LaTaON2 (Ima2) by r2SCAN+D4 -> V/N 13.3 Å³ per atom
BeSiO3 (#73) by r2SCAN -> V/N 10.7 Å³ per atom
Na5CoO4F2 (P-1) by HSE06 -> V/N 13.2 Å³ per atom
Ir2Sn3Bi3 (#148) by r2SCAN -> V/N 27.5 Å³ per atom
FeCo3Al2 (#164) by r2SCAN -> V/N 11.3 Å³ per atom
TaNS (#59) by r2SCAN+rVV10 -> V/N 17.3 Å³ per atom
NaYPt (#216) by PBE -> V/N 25.5 Å³ per atom
scheelite-type NH4ReO4 (#88) by r2SCAN+rVV10 -> V/N 10.8 Å³ per atom [observed: volume = 11.18 Å³/atom (80 K, diffraction)]
La6OsI10 (#2) by r2SCAN+rVV10 -> V/N 41.5 Å³ per atom [observed: volume = 41.38 Å³/atom (293 K, diffraction)]
Sc3Te (#223) by PBE -> V/N 23.2 Å³ per atom
YFe3Co2 (#44) by r2SCAN -> V/N 14.1 Å³ per atom
greigite (Fe3S4) (Fd-3m) by r2SCAN+rVV10 -> V/N 17.1 Å³ per atom [observed: volume = 17.20 Å³/atom (diffraction)]
FeO2 (Pa-3) by r2SCAN+U -> V/N 9.7 Å³ per atom [observed: FeO2 (P1): volume = 14.21 Å³/atom (diffraction)]
Mg(OH)2 (#157) by r2SCAN+D3 -> V/N 7.6 Å³ per atom [observed: Mg(OH)2 (P-3m1): volume = 8.20 Å³/atom (diffraction)]
RaNiO3 (#194) by r2SCAN -> V/N 14.0 Å³ per atom
BaCO3 (#160) by r2SCAN+rVV10 -> V/N 14.4 Å³ per atom [observed: BaCO3 (Pnma): volume = 15.23 Å³/atom (diffraction)]
MgSi(OH)6 (P1) by r2SCAN+rVV10 -> V/N 6.8 Å³ per atom
BeCl2 (I213) by r2SCAN -> V/N 79.2 Å³ per atom [observed: BeCl2 (Ibam): volume = 22.58 Å³/atom (diffraction)]
POCl2F (#14) by r2SCAN+D4 -> V/N 21.2 Å³ per atom
CsMgAuSe2 (Cccm) by r2SCAN -> V/N 30.6 Å³ per atom
VRhPt (#65) by r2SCAN -> V/N 14.1 Å³ per atom
Cs2GeI2Br4 (#123) by HSEsol -> V/N 36.8 Å³ per atom
GdTiNbN4 (#24) by r2SCAN -> V/N 13.0 Å³ per atom
Lu2GaAlO6 (#157) by HSE06 -> V/N 11.6 Å³ per atom
Ta2W5Ni2 (#139) by r2SCAN -> V/N 15.2 Å³ per atom
Co3TiSe4 (P-4) by r2SCAN -> V/N 21.7 Å³ per atom
orthorhombic perovskite CaCoO3 (#62) by r2SCAN+U -> V/N 10.7 Å³ per atom
LiReO4 (I-4) by r2SCAN+rVV10 -> V/N 21.2 Å³ per atom [observed: LiReO4 (P-1): volume = 14.47 Å³/atom (diffraction)]
RhIrO4 (P-421m) by PBEsol -> V/N 10.4 Å³ per atom
Li3Ni4F18 (#146) by r2SCAN+U -> V/N 10.5 Å³ per atom
Rb2Mn3Cl12 (#69) by PBE -> V/N 28.1 Å³ per atom
Mg3(O2)4 (R-3m) by r2SCAN -> V/N 10.8 Å³ per atom